Computed values

Al3 Ir2 Mn1 (P4/mmm), -3.6% biaxial strain in the (110) plane, other dimensions held
functional: rMS-RPBEl
total magnetic moment per atom: 0.26 μB per atom

In1 Rh1 U1 (P$\bar{6}$2m), +1.5% biaxial strain in the (0001) plane, other dimensions held
functional: HSE06 hybrid DFT
total magnetic moment per atom: 0.80 μB per atom

Al8 Fe9 In4 (P1), +0.75% biaxial strain in the (100) plane
functional: HSE06 hybrid DFT
total magnetic moment per atom: 0.98 μB per atom

Al1 Mn1 S1 Sb1 (R3m)
functional: HSEsol
remark: not the ground state
total magnetic moment per atom: 1.25 μB per atom

ZrMnO4 (P21/c)
functional: AK13
total magnetic moment per atom: 0.00 μB per atom

Cr1 N5 Ti3 V1 (R3m), +2% biaxial strain in the (0001) plane
functional: optB86b-vdW
total magnetic moment per atom: 0.19 μB per atom

Ba3 Cl2 O5 Tb2 (I4/mmm), +1.2% biaxial strain in the (110) plane
functional: r2SCAN meta-GGA
total magnetic moment per atom: 1.00 μB per atom

Gd1 Na1 S2 (R$\bar{3}$m)
functional: DFT (PBEsol)
total magnetic moment per atom: 1.75 μB per atom
experimental value: saturation moment per atom 1.8 μB (powder, 0.5 K, SQUID magnetometry)

C1 Cr1 Hf1 N1 (P3m1)
functional: DFT (PBEsol)
remark: not the ground state
total magnetic moment per atom: 0.27 μB per atom

ReFeGe (P63/mmc), on the lattice of MnFeGe
functional: rSCAN
total magnetic moment per atom: 0.97 μB per atom

Fe1 Ge2 Mg6 (P$\bar{6}$2m)
functional: AM05
total magnetic moment per atom: 0.17 μB per atom

Ni1 O3 Ti1 (R32)
functional: DFT (PBEsol)
remark: not the ground state
total magnetic moment per atom: 0.40 μB per atom
experimental value: Ni1 O3 Ti1 (R-3): saturation moment per atom 0.446 μB (in a saturating field, 1.5 K, pulsed-field magnetisation)

Np1 Sn3 (Pm$\bar{3}$m), +3% biaxial strain in the (001) plane
functional: r2SCAN meta-GGA
total magnetic moment per atom: 0.00 μB per atom

α-Sr$_{2}$VO$_{4}$ (I4/mmm), -1.5% biaxial strain in the (100) plane, other dimensions held
functional: OFR2
total magnetic moment per atom: 0.12 μB per atom

S6 Sn1 V2 (C2/m), spins ferromagnetic
functional: r2SCAN+D3(BJ)
total magnetic moment per atom: 0.22 μB per atom

L12 Fe$_{3}$Ga, +1.5% uniaxial strain along [111], other dimensions held
functional: HSE06 hybrid DFT
total magnetic moment per atom: 1.98 μB per atom

Cr2 Nb1 S1 Se5 (Cm), +0.5% uniaxial strain along [010]
functional: rev-vdW-DF2
total magnetic moment per atom: 0.55 μB per atom

cubic LaMn$_{7}$O$_{12}$, at 4 GPa
functional: r2SCAN meta-GGA
total magnetic moment per atom: 1.40 μB per atom
experimental value: LaMn7O12 (C2/m): net moment 0.2 μB/atom (a remanent moment, at a low temperature, by magnetisation measurements, on a polycrystal)

Ag4 Co3 Cu1 (P4/mmm)
functional: mBEEF
total magnetic moment per atom: 0.71 μB per atom

Ni2 Ru3 Y1 (P6/mmm), on the lattice of YFe3Ni2
functional: v2-sregTM
total magnetic moment per atom: 0.00 μB per atom

Cu4 Ti3 (I4/mmm), -2.4% biaxial strain in the (001) plane
functional: DFT (PBEsol)
total magnetic moment per atom: 0.05 μB per atom

B2 Fe3 Ho1 (P6/mmm)
functional: DFT (PBEsol)
remark: doubtful: a reported test of magnetic order or of stability may not show what is said of it
total magnetic moment per atom: 1.12 μB per atom

Co1 Fe1 Ni10 Pd4 (C2/m), +1% uniaxial strain along [010], other dimensions held
functional: HSE06 hybrid DFT
total magnetic moment per atom: 0.91 μB per atom

Fe3 I1 O8 Pb4 (P4/mmm), at 3 GPa
functional: SCAN
total magnetic moment per atom: 0.92 μB per atom